First-principles data

Calculations on andradite garnet Ca3Fe2O12Si3 with optB88-vdW (remark: in its own antiferromagnetic order) yield a total magnetic moment per atom of 0.00 μB/atom.

With B3LYP, we obtain for EuKPSe4 (P21/m, #11) a total magnetic moment per atom of 1.00 μB/atom.

Calculations on EuOs4Sb12 (Im-3) with DFT-HSE06 (remark: in its own antiferromagnetic order) yield a total magnetic moment per atom of 0.00 μB/atom. As measured, it has a saturation moment per atom of 0.3529 μB (1.8 K, magnetisation).

Calculations on CaCu5-type LaNi5 with rev-vdW-DF2 yield a total magnetic moment per atom of 0.23 μB/atom.

With DFT-PBE, we obtain for Y2C electride (R-3m) a total magnetic moment per atom of 0.13 μB/atom.

With BEEF-vdW, we obtain for beta-pyrochlore O6Os2Rb a total magnetic moment per atom of 0.00 μB/atom.

With DFT-PBEsol, we obtain for pyrite CoS2 a total magnetic moment per atom of 0.29 μB/atom. Measurements on it find a saturation moment per atom of 0.28 μB (bulk, printed per Co atom).

Calculations on hcp Gd (P63/mmc, #194) with DFT-r2SCAN yield a total magnetic moment per atom of 7.93 μB/atom. In experiments on Gd (P63/mmc), the saturation moment per atom is 7.55 μB (literature value for single crystal).

Calculations on B3Ca4GdO10 (Cm, #8) with r2SCAN+D3 (remark: in its own antiferromagnetic order) yield a total magnetic moment per atom of 0.00 μB/atom.

With r2SCAN0, we obtain for zinc-blende CuF a total magnetic moment per atom of 0.00 μB/atom.

Calculations on GaMo4S8 (F-43m) with HSE06+D3 yield a total magnetic moment per atom of 0.08 μB/atom.

Calculations on hcp Sc (P63/mmc) with DFT-r2SCAN yield a total magnetic moment per atom of 0.67 μB/atom.

Calculations on Heusler GeMnRu2 with r2SCANh (remark: in its own antiferromagnetic order) yield a total magnetic moment per atom of 0.00 μB/atom.

With BEEF-vdW, we obtain for C15 Fe2Zr a total magnetic moment per atom of 1.08 μB/atom. In experiments on Fe2Zr (Fd-3m), the saturation moment per atom is 1.07 μB (C15).

With r2SCAN+D4, we obtain for Fe2O4Si (Pnma, #62) (remark: in its own antiferromagnetic order) a total magnetic moment per atom of 0.00 μB/atom.

Calculations on LaNi12B6 (Cmc21) with r2SCAN0 yield a total magnetic moment per atom of 0.04 μB/atom.